AlY₂InN₄ [P-4m2] | WC (remark: doubtful: the gap is so narrow that the bands may be crossed or inverted) | calculated band-gap energy: 0.11 eV
HgCd₅S₆ [P3m1] | DFT-PBEsol | reciprocal of the direction-averaged inverse hole effective mass: 0.270 m_0
Sn₂InCuP₄ [I-4] | DFT-PBEsol | B_0: 74 GPa
α-quartz GeO2 [P3221], +2.4% biaxial strain in the (0001) plane, other dimensions held | rigid-ion Morse (force field) (remark: doubtful) | strain energy E_s: 3.624 meV/atom | direction-averaged in-plane stress σ_ip (positive for tension): 2.471 GPa
In₂TaScAs₂ [F222], biaxially strained by +1.5% in the (001) plane | PW91 | average volume per atom: 20.5 Å³/atom
ordered ZrAs₁.₂₅P₀.₇₅ [Pm] | PET-OMAD-S (machine-learned potential) | lowest Γ-point phonon frequency excluding acoustic modes (imaginary reported as negative): 93.14 cm-1
Ti₄O₅ [I4/m], at p = 12 GPa | DFT-PBE | unit-cell parameter a: 6.512 Å | lattice parameter c: 4.112 Å | density: 5.170 g cm⁻³ | average nearest-neighbour interatomic distance: 2.014 Å | minimum first-shell coordination distance d_min of Ti: 1.983 Å | maximum first-shell Ti–neighbour separation r_max: 2.126 Å [measured: Ti4O5 (tetragonal, I4/m) at ambient pressure: a = 6.632, c = 4.156 Å (phase stable below 720 C, X-ray diffraction)]
LiPtNiF6 [P42nm] | PBE+U | largest local spin magnetic moment μ_spin: 1.830 μB
tetragonal silver monoiodide [P4/nmm] | r2SCAN+D3(BJ) | lowest Γ-point phonon frequency excluding acoustic modes (imaginary reported as negative): 29.84 cm-1
AlFeBi₂O₆ [R3], uniaxial strain ∥ [0001]: -0.5% | DFT-PBE (remark: not the ground state) | magnetic moment: 0.50 μB/atom
B1 magnesium monosulfide | PBE+SOC | Poisson's ratio from the Hill-averaged bulk and shear moduli: 0.217 | polycrystalline P-wave velocity: 7.413 km s⁻¹ | transverse acoustic velocity v_T in polycrystalline form: 4.458 km s⁻¹ | Debye temperature (elastic): 562.1 K
PdSe (palladium monoselenide) [P4₂/m], uniaxial strain ∥ [100]: +1% | DFT-PBE | density of states within about 0.4 eV of the Fermi energy: 0.216 states/eV per atom
SbGaSe2Te [C2/m], +1% biaxial strain in the (100) plane | r2SCAN+D3(BJ) | unit-cell parameter a: 19.11 Å | length of lattice vector b: 3.962 Å | lattice parameter c: 7.002 Å | density: 6.008 g cm⁻³ | average nearest-neighbour interatomic distance: 2.699 Å | minimum first-shell coordination distance d_min of Se: 2.564 Å
Se (elemental selenium) [P3₁21], uniaxial strain ∥ [0001]: +0.5% | DFT (LDA) | average volume per atom: 23.6 Å³/atom [measured: unstrained Se (P3121): volume = 26.10 Å³/atom (diffraction)]
VMo₂WTe₈ [Pm] | rSCAN (remark: doubtful: it includes the strain energy of another functional's geometry) | E_f: -0.23 eV per atom
TaGaSn₂O₆ [P4/mmm] | DFT-PBE | average volume per atom: 12.8 Å³/atom
TaSbO₅ [I4mm], at p = 20 GPa | DFT-PBEsol | relative volume change: -15.88 %
MgSnN₂ (magnesium tin nitride) [P3m1], biaxially strained by -0.8% in the (11-20) plane | DFT-PBE | average volume per atom: 14.3 Å³/atom
HAlO2 [Pmn21] | DFT-PBE | average volume per atom: 7.3 Å³/atom [measured: volume = 7.05 Å³/atom (diffraction)]
ScYSi₂O₇ [C2], uniaxial strain ∥ [100]: +2% | PBE+D3(BJ)-ATM | average volume per atom: 12.3 Å³/atom
Zr2TiCrN4 [P2/m] | HSEsol | magnetic moment: 0.00 μB/atom
Sn₂CrNaO₆ [C2/c] | PBE+U | magnetic moment: 0.30 μB/atom
SnAgN [P6₃mc] | DFT-PBEsol | average volume per atom: 16.2 Å³/atom
cubic HfO2 [Fm-3m], at 12 GPa | MS2 | average volume per atom: 10.3 Å³/atom [measured: HfO2 (Fm-3m) at ambient pressure: volume = 11.15 Å³/atom (diffraction)]